## 6H-SiC (P63mc), neutral C vacancy (site 3 of 3), 48-atom cell, C-rich
GGA-PBE results
formation energy: 3.97 eV

## Ga2Al2As3Sb (R3m, rhombohedral), (11-20) facet, 10.2 Å slab
PBE+D3(BJ) results
ionization potential: 4.89 eV

## YbMg2Bi2 (P-3m1), neutral O interstitial, under -1.2% of biaxial strain in the (0001) plane, 30-atom cell, from the pure elements
GGA-PBE results
remark: doubtful
formation energy: -2.98 eV

## tellurite (TeO2), two-dimensional crystal, 1 layer thick
PBE+D3(BJ) results
cleavage energy: 0.53 J/m²

## TaNbS4 (P-3m1), Br substituting for S (site 1 of 4), 4.17% Br
LDA results
density of states within about 0.4 eV of the Fermi level: 0.487 states/eV per atom

## TaNbW2S8, two-dimensional crystal
rev-vdW-DF2 results
density of states within about 0.4 eV of the Fermi level: 0.401 states/eV per atom

## rock-salt ScN (Fm-3m)
r²SCAN results
highest zone-centre vibration of the computed cell: 550.3 cm⁻¹

## TaMoN2 (P-6), W substituting for Mo (site 2 of 3), 1 in 9
GGA-PBEsol results
density of states within about 0.4 eV of the Fermi level: 0.495 states/eV per atom

## ordered PbS0.5Se0.5 (R-3m, rhombohedral)
PET-OMat-S (machine-learned potential) results
volume: 28.5 Å³ per atom

## Nb2CAs MAX phase (P63/mmc, hexagonal), neutral arsenic vacancy, 32-atom cell, chemical potentials of the pure elements
GGA-PBEsol results
formation energy: 2.44 eV

## TiSnS2Se2 (P2/m, monoclinic)
r2SCAN+rVV10 results
density of states within about 0.2 eV of the Fermi level: 0.192 states/eV per atom

## α-NiS (P63/mmc, hexagonal), (10-10) facet, 8.8 Å slab
GGA-PBEsol results
work function: 5.39 eV

## thortveitite (Sc2Si2O7) (C2/m), (110) surface, 10.2 Å film
GGA-PBEsol results
ionization potential: 7.26 eV

## ordered Ta0.5Nb0.5P (Imm2, orthorhombic)
GGA-PBEsol results
bulk modulus: 211 GPa

## NaAgN2O4 (Cm, monoclinic)
GGA-PBEsol results
formation energy: -0.67 eV per atom

## Na4Br3F (Pm-3m, cubic)
GGA-PBE results
remark: doubtful: the cell and its end members may not have kept one structure
energy of mixing from NaF and NaBr in the Fm-3m structure: 118.5 meV/atom

## SnSi2Ge3 (P3m1, trigonal), gallium substituting for tin, substitution level 1/4
GGA-PBEsol results
substitution energy: -0.06 eV

## K4ZnP2 (R-3m), (11-20) surface, 11.3 Å film
HSE06@PBE results
computed band gap: 1.15 eV

## wurtzite AlN (P63mc)
PBE+D3 results
remark: doubtful: it includes the strain energy of another functional's geometry
formation energy: -1.61 eV per atom
measured: formation enthalpy -318 kJ/mol, or -1.65 eV/atom (298 K, Kubaschewski thermochemical tables)

## low cristobalite (SiO2), germanium substituting for silicon, substitution level 1/8
LDA results
remark: doubtful: it includes the strain energy of another functional's geometry
substitution energy: 4.06 eV

## wurtzite HgTe
r2SCAN+rVV10 results
remark: doubtful: it includes the strain energy of another functional's geometry
formation energy: -0.15 eV per atom
measured: HgTe (F-43m): formation enthalpy -7.6 kcal/mol (298 K)

## δ′-Ti2N (I41/amd, tetragonal), oxygen substituting for nitrogen, substitution level 1/10
r²SCAN results
density of states within about 0.4 eV of the Fermi level: 0.468 states/eV per atom

## Ga6Se3Te2S, neutral tellurium-on-selenium antisite (site 1 of 2) in a sheet, 36-atom cell, chemical potentials of the pure elements
GGA-PBEsol results
formation energy: 0.51 eV

## MgCd3HgTe5 (Imm2, orthorhombic), neutral cadmium vacancy (site 2 of 3), 30-atom cell, chemical potentials of the pure elements
PET-OMat-S (machine-learned potential) results
formation energy: 2.49 eV

## LaLuY2O6 (Cm)
GGA-PBEsol results
formation energy: -3.58 eV per atom

## NaLiH4N2 (Fdd2, orthorhombic), (0 1 0) facet, 10.5 Å slab
PBEsol+D3(BJ) results
computed band gap: 2.33 eV

## Pb3SSe2 (Immm, orthorhombic), (0 0 1) facet, 12.8 Å slab
GGA-PBEsol results
surface energy: 0.39 J/m²

## orthorhombic Cu2GeSe3
PET-OMat-S (machine-learned potential) results
formation energy: -0.24 eV per atom
measured: formation enthalpy -174.5 kJ/mol (298 K, EMF)

## rocksalt PbSe (Fm-3m, cubic), (1 1 0) facet, 8.7 Å slab
GGA-PBEsol results
ionization potential: 4.76 eV

## ordered CdS0.2Te0.8 (R3m, rhombohedral), (11-20) facet, 4.6 Å slab
r²SCAN results
remark: doubtful: it includes the strain energy of another functional's geometry
surface energy: 0.22 J/m²

## HfTi3NbN5 (Imm2, orthorhombic)
LDA results
computed band gap: 0.00 eV

## hexagonal BaTiO3 (P63/mmc), Fe substituting for Ti (site 2 of 2), 1 in 6
GGA-PBE results
computed widest gap near the Fermi level: 0.665 eV
computed gap between filled and empty levels: 0.000 eV
measured: undoped BaTiO3 (tetragonal, P4mm): band gap 3.3 eV